## PdNiGeSi (Pmn2₁), -3% equibiaxial strain in (001), other strain components zero
MACE-MPA-0 (machine-learned potential) results
energy relative to the unstrained cell: 27.88 meV/atom
mean in-plane stress, positive in tension: -11.48 GPa

## VCoSi (vanadium cobalt silicide) (F4̄3m), -3% equibiaxial strain in (001), other strain components zero
WC results
mean electron effective mass: 0.25 m_e

## Mo-Co-Cu compound MoCoCu₂ (Amm2), +1% strain applied along the [100] axis
PBE results
longest distance from Co to its first shell of neighbours: 2.662 Å
mean transverse strain: -0.253 %

## HgLiTe (Pnma)
LDA results
remark: doubtful: it includes the strain energy of another functional's geometry
formation energy: -0.45 eV/atom

## Ru3NiSi8 (Cmmm)
PBEsol results
remark: doubtful
density of states within about 0.4 eV of the Fermi level: 0.464 states/eV per atom

## WPCl, 2D sheet
PBE results
remark: doubtful
electron affinity: 5.51 eV

## Li-Ca compound Li₂Ca (Fd3̄m)
PET-OMat-S (machine-learned potential) results
volume: 27.7 Å³/atom
lab value: volume 28.94 Å³/atom (diffraction)

## titanium disulfide (P3̄m1)
LDA results
elastic constant C13: 15.34 GPa
elastic constant C33: 65.86 GPa
elastic constant C44: 24.00 GPa
Poisson's ratio (Hill average): 0.197

## Mg₄NSbBr₂ (I4̄m2)
LDA results
volume: 20.7 Å³/atom

## SnMgO2 (P4/nmm)
PBE results
remark: without LO-TO splitting
highest zone-center phonon frequency: 540 cm-1

## MgZnGe₂O₆ (Cm)
r2SCAN results
lattice constant a: 12.03 Å
lattice constant b: 2.977 Å
lattice constant c: 6.270 Å
density: 5.109 g/cm³
mean distance to the nearest neighbour: 1.825 Å
β of the conventional cell: 106.6 °

## willemite-II silicon nitride
PBEsol results
volume: 9.6 Å³/atom
lab value: Si3N4 (P63/m): volume 10.39 Å³/atom (200 K, diffraction)

## SnSi4C5 (P3m1)
HSE06@PBE results
theoretical smallest direct gap: 3.311 eV

## SnSiO4 (Cmmm), +0.75% biaxial strain in the (001) plane
PET-OMat-S (machine-learned potential) results
energy relative to the unstrained cell: 1.277 meV/atom
mean in-plane stress, positive in tension: 2.645 GPa

## SrAl2ZrO6 (R32)
MACE-MPA-0+D3(BJ) (machine-learned potential) results
formation energy: -3.24 eV/atom

## rock-salt zirconium nitride (Fm3̄m), +2% strain applied along the [110] axis
PW91 results
volume: 12.3 Å³/atom
lab value: unstrained ZrN (Fm-3m): volume 11.99 Å³/atom (diffraction)

## BaSnS₂ (barium tin sulfide) (R3̄m)
PBE results
remark: without LO-TO splitting
highest zone-center phonon frequency: 226 cm-1

## NaLiTaO2 (Cm)
rSCAN results
remark: doubtful: it includes the strain energy of another functional's geometry
formation energy: -1.79 eV/atom

## CaTiPd4P4 (C2/m)
PBE results
volume: 16.1 Å³/atom

## GaAlB₂N₄ (Amm2), +1% strain applied along the [100] axis
HSE06@PBE results
theoretical band gap: 4.52 eV

## trigonal Se (P3221), +1.6% uniaxial strain along [11-20]
optB88-vdW results
volume: 27.1 Å³/atom
lab value: unstrained Se (P3221): volume 27.10 Å³/atom (diffraction)

## ordered Si₀.₅Ge₀.₅ (P3m1)
LDA results
volume: 20.9 Å³/atom

## ordered CoGe₀.₂₅Si₀.₇₅ (R3), +0.75% (0001) biaxial strain
r2SCAN results
volume: 11.0 Å³/atom

## Cs₃BrI₂ (P4/mmm), +0.5% (001) biaxial strain
LAK results
theoretical smallest direct gap: 4.582 eV